Simulation summary

Gd₃CuO₆ in P1̄ by r2SCAN+U+rVV10 -> cell volume per atom 13 Å³/atom
TiV2Mo in Immm by r2SCAN+rVV10 -> cell volume per atom 15 Å³/atom
ZnSc₈In₄O₁₈ in P3̄, NSP calculation by r2SCAN -> cell volume per atom 12 Å³/atom
ScGe in Cmcm by r2SCAN+rVV10 -> cell volume per atom 19 Å³/atom
Sc2Se3 in Fddd by r2SCANh -> cell volume per atom 24 Å³/atom
Sc2Ge2O7 in P21/m by r2SCAN+rVV10 -> cell volume per atom 12 Å³/atom
BaZnGeS4 in I222 by r2SCAN -> cell volume per atom 26 Å³/atom
BaMg2S3 in C2/m by r2SCAN+rVV10 -> cell volume per atom 22 Å³/atom
Ag₃BO₃ in R32 by r2SCAN -> cell volume per atom 13 Å³/atom [experimental value: volume = 13.59 Å³/atom (diffraction)]
Ba₂Mg₁₆In in R3m by r2SCAN -> cell volume per atom 26 Å³/atom
Na₄WO₅ in P1̄ by r2SCAN -> cell volume per atom 12 Å³/atom
zinc-blende InAs by r2SCAN+rVV10 -> cell volume per atom 28 Å³/atom [experimental value: volume = 27.79 Å³/atom (diffraction)]
Pt₃Zn₂ in P3̄m1 by r2SCAN -> cell volume per atom 16 Å³/atom
AgHgS in C2/m by HSE06 -> cell volume per atom 26 Å³/atom
YThPd₂ in Amm2 by r2SCAN -> cell volume per atom 23 Å³/atom
InSn₂As in I4̄2d by r2SCAN+rVV10 -> cell volume per atom 32 Å³/atom
MgZnSn₂As₄ in I4̄ by r2SCAN+rVV10 -> cell volume per atom 26 Å³/atom
PbZrF₆ in Cmme by r2SCAN -> cell volume per atom 14 Å³/atom
Ti2Mo2C3 in C2/m by r2SCAN -> cell volume per atom 11 Å³/atom
W₃₁Cd in Fm3̄m by r2SCAN -> cell volume per atom 16 Å³/atom
Hg6Cd30BO36 in Cm, no spin by r2SCAN -> cell volume per atom 13 Å³/atom
SrMg2Cl6 in P-31m by r2SCAN+rVV10 -> cell volume per atom 25 Å³/atom
BiGa₂S₄ in P4/nnc by r2SCAN+rVV10 -> cell volume per atom 24 Å³/atom
huttonite (ThSiO₄) by r2SCAN -> cell volume per atom 12 Å³/atom [experimental value: volume = 12.38 Å³/atom (diffraction)]